{"formula": "GaAl3N4", "sg": "P-43m, No. 215", "case": "+1.5% biaxial strain in the (001) plane", "xc": "GW (G0W0 from r2SCAN)", "calculated lowest direct bandgap [eV]": 4.812, "measured": "GaAl3N4 (alloy, P63mc): band gap = 5.2 eV (film, doped, 295 K, photoluminescence)"}
{"formula": "alpha-Si3N4", "sg": "P31c", "case": "+4.5% biaxial strain in the (11-20) plane, other dimensions held", "xc": "r2SCAN+D3(BJ)", "mean clamped-ion dielectric constant": 4.161, "long-wavelength refractive index n_∞ averaged over polarisation directions": 2.040, "measured": "unstrained Si3N4 (P63/m): electronic permittivity = 4; unstrained Si3N4 (α, P31c): refractive index = 2.1 (single crystal)"}
{"formula": "Ba2SiGeSe6", "sg": "C2, No. 5", "xc": "TM", "V/N [Å^3/atom]": 28}
{"formula": "Ca2Mn2Ge2C", "sg": "C2/m, No. 12", "xc": "LDA", "remark": "doubtful: it includes the strain energy of another functional's geometry", "heat of formation [eV atom⁻¹]": -0.3}
{"formula": "calcium metavanadate", "sg": "C2/m, No. 12", "xc": "GW (G0W0 from r2SCAN)", "calculated band gap [eV]": 5.1}
{"formula": "In3GaTeSeS2", "sg": "Cm", "xc": "PBEsol+D3(BJ)", "calculated band gap [eV]": 0.5}
{"formula": "PdPt2As2", "sg": "R-3m, No. 166", "case": "on the lattice of PdPt2Sb2", "xc": "HSE06", "density of states within about 0.2 eV of the Fermi energy [states/eV per atom]": 0.369}
{"formula": "CSn3", "sg": "P3m1", "xc": "PBEsol", "V/N [Å^3/atom]": 23}
{"formula": "Nb2MoAu", "sg": "Fm-3m", "xc": "r2SCAN", "remark": "doubtful: the average over energy may be far from the value at the Fermi level itself, and can even change the other way", "density of states within about 0.2 eV of the Fermi energy [states/eV per atom]": 0.906}
{"formula": "SnS2", "sg": "R-3m", "case": "+1.6% biaxial strain in the (0001) plane", "xc": "rVV10", "strain energy [meV per atom]": 4.770, "mean in-plane stress σ_∥ (positive = tensile) [GPa]": 1.972}
{"formula": "CaOsRuO6", "sg": "P312, No. 149", "case": "on the lattice of SrOsRuO6", "xc": "PBEsol", "remark": "doubtful", "lowest zone-center optical phonon frequency (negative if imaginary) [cm⁻¹]": 121.9}
{"formula": "CaY3", "sg": "P-6m2", "xc": "r2SCAN", "remark": "doubtful", "ρ_ab (phonon-limited, 300 K) [micro-ohm cm]": 184.4, "phonon-limited resistivity along the c axis at room temperature [micro-ohm cm]": 427.1, "total EPC strength λ": 0.405, "electronic mean free path at room temperature [nm]": 1.797}